Computed values

monoclinic C3 N2 Zr5 (C2/m, no. 12), Mo on the Zr site (site 3 of 3), 1 of 15 replaced
functional: HSEsol
density of states within about 0.4 eV of the Fermi level: 0.198 states/eV per atom

orthorhombic ordered Hf<sub>0.5</sub>Ti<sub>0.5</sub>SiO<sub>4</sub> (Imm2, no. 44)
functional: SCAN
formation energy: -3.16 eV per atom

Zr2BN (Cmcm), (001) surface, 6.4 Å film
functional: r2SCAN+SOC
density of states within about 0.2 eV of the Fermi level: 0.473 states/eV per atom

trigonal ordered PtS<sub>1.6</sub>Se<sub>0.4</sub> (P-3m1, no. 164), Br on the Se site, 1 of 6 replaced
functional: rev-vdW-DF2
theoretical widest gap near the Fermi level: 0.379 eV
theoretical gap between filled and empty levels: 0.000 eV

cubic GdNiSb
functional: PBEsol
lattice constant a: 6.310 Å
experimental value: a = 6.324 Å (powder)

SnGe8C (R3m), (11-20) surface, 7.9 Å film
functional: r2SCAN
surface energy: 0.77 J/m²

monoclinic B1 Ga1 In1 P3 (Cm, no. 8), (010) surface plane, t<sub>film</sub> = 5.5 Å
functional: HSE06
theoretical band gap: 0.97 eV

tetragonal H4 I1 Sb1 (P4/nmm, no. 129)
functional: rev-vdW-DF2
volume: 17.2 Å³ per atom

ZrPt2S3Se3 (P3m1), As substituting for Se (site 2 of 3), 1 in 12
functional: rVV10
substitution energy: 0.47 eV

hexagonal C2 Ga1 Mn4 Zn1 (P-6m2, no. 187), (11-20) surface plane, t<sub>film</sub> = 5.7 Å
functional: HSE06
remark: doubtful
work function: 4.05 eV

Ti2TaRu3 (Cmmm)
functional: PBEsol
remark: without LO-TO splitting
highest zone-center phonon frequency: 273 cm⁻¹

cubic Au1 In1 Sb1 (F-43m, no. 216)
functional: PBEsol
remark: without LO-TO splitting
highest zone-center phonon frequency: 106 cm⁻¹